DFT results

HSE06@PBE predicts that WSSe (R3m) has a theoretical E_gap of 1.25 eV. As measured, WSSe (R3m) has an optical gap of 1.84 eV (film, 1 layer, photoluminescence band centre). HSE06 predicts that the InGaAlSb3(100) surface (Imm2) (8.9 Å thick) has a theoretical E_gap of 1.22 eV. HSE03 gives Sn2ZrTiO6 (P4mm) a theoretical E_gap of 2.39 eV. HSE06@PBE predicts that the GeSiO4(100) surface (P21) (4.3 Å thick) has a theoretical E_gap of 6.25 eV. HSE06 gives β-mercuric sulfide (F-43m) (remark: doubtful: the run may have ended in a false, metastable or unconverged electronic or spin state) a theoretical E_gap of 0.00 eV. Measurements on HgS (F-43m) find an optical gap of 0.54 eV (film, absorption edge from transmission and reflection). PBE predicts that the Ba2Si3Ge(010) surface (Imm2) (9.4 Å thick) has a theoretical E_gap of 0.00 eV. r²SCAN gives the PaSO(110) surface (F-43m) (10.5 Å thick) a theoretical E_gap of 0.00 eV. r²SCAN+D3(BJ) gives In2Al2As2SbP (Pm) a theoretical E_gap of 0.73 eV.